InAu$_{2}$Zr$_{3}$ (P4/mmm), +2% uniaxial strain along [001] | DFT-r2SCAN | lattice parameter a 3.112 Å | lattice constant c 12.62 Å | theoretical density 10.63 g/cm3 | mean nearest-neighbor separation 3.006 Å | minimum first-shell distance around Au 2.981 Å | distance from gold to the furthest atom in its first coordination sphere 3.112 Å
Rh$_{3}$Mn$_{2}$Mg (P4/mmm) | DFT-r2SCAN | lattice parameter a 3.042 Å | lattice constant c 9.170 Å | theoretical density 8.668 g/cm3 | mean nearest-neighbor separation 2.624 Å
ZnCuRhY$_{3}$Mg$_{3}$ (P$\bar{6}$2c) | DFT-r2SCAN | lattice parameter a 7.483 Å | lattice constant c 7.936 Å | theoretical density 4.931 g/cm3 | mean nearest-neighbor separation 2.837 Å
NiCoCaGe$_{2}$ (I$\bar{4}$m2), -1% biaxial strain in the (001) plane | DFT-PBEsol | lattice parameter a 3.924 Å | lattice constant c 10.22 Å | theoretical density 6.393 g/cm3 | mean nearest-neighbor separation 2.471 Å | minimum first-shell distance around Ca 3.071 Å | distance from calcium to the furthest atom in its first coordination sphere 3.222 Å
TaYN$_{2}$O (P4mm) | DFT-HSE06 | lattice parameter a 3.894 Å | lattice constant c 4.618 Å | theoretical density 7.444 g/cm3 | mean nearest-neighbor separation 2.008 Å | minimum first-shell distance around O 1.855 Å | distance from oxygen to the furthest atom in its first coordination sphere 1.855 Å
InLaS$_{2}$ (R$\bar{3}$m), -3% biaxial strain in the (0001) plane | DFT-HSE06 | lattice parameter a 4.118 Å | lattice constant c 22.87 Å | theoretical density 4.714 g/cm3 | mean nearest-neighbor separation 2.963 Å | minimum first-shell distance around S 2.869 Å | distance from sulfur to the furthest atom in its first coordination sphere 3.243 Å
ordered SnS$_{0.25}$Se$_{0.75}$ (C2/m), -2.4% uniaxial strain along [001] | DFT-r2SCAN | lattice parameter a 14.09 Å | lattice constant b 4.244 Å | lattice constant c 7.129 Å | theoretical density 5.864 g/cm3 | mean nearest-neighbor separation 2.942 Å | minimum first-shell distance around Sn 2.925 Å
Hg$_{3}$S$_{2}$Se (P6$_{3}$mc), +2% biaxial strain in the (0001) plane | DFT-r2SCAN | lattice parameter a 4.342 Å | lattice constant c 20.54 Å | theoretical density 7.378 g/cm3 | mean nearest-neighbor separation 2.610 Å | minimum first-shell distance around S 2.591 Å | distance from sulfur to the furthest atom in its first coordination sphere 2.611 Å
Ge$_{2}$N$_{2}$O (Cmc2$_{1}$), +1.5% uniaxial strain along [100] | DFT-HSE06 | lattice parameter a 9.491 Å | lattice constant b 5.758 Å | lattice constant c 5.118 Å | theoretical density 4.495 g/cm3 | mean nearest-neighbor separation 1.781 Å | minimum first-shell distance around O 1.756 Å; vs measured: Ge2N2O (Cmc21): a = 9.312, b = 5.755, c = 5.105 Å (diffraction, on the paper's own axes)
α-nickel(II) molybdate (C2/m), +2.4% biaxial strain in the (100) plane | DFT-HSE06 | lattice parameter a 9.458 Å | lattice constant b 8.995 Å | lattice constant c 7.813 Å | theoretical density 4.830 g/cm3 | mean nearest-neighbor separation 1.828 Å | minimum first-shell distance around Ni 2.017 Å; vs measured: NiMoO4 (C2/m): a = 9.592, b = 8.755, c = 7.655 Å (powder, X-ray diffraction, on the paper's own axes)
Mn$_{3}$Se$_{4}$ (P6$_{3}$/m), spins alternating (0001) planes | DFT-r2SCAN | lattice parameter a 9.790 Å | lattice constant c 3.832 Å | theoretical density 5.020 g/cm3 | mean nearest-neighbor separation 2.579 Å
MnMoP2 (P63/mmc) | DFT-r2SCAN | lattice parameter a 3.258 Å | lattice constant c 12.03 Å | theoretical density 6.394 g/cm3 | mean nearest-neighbor separation 2.385 Å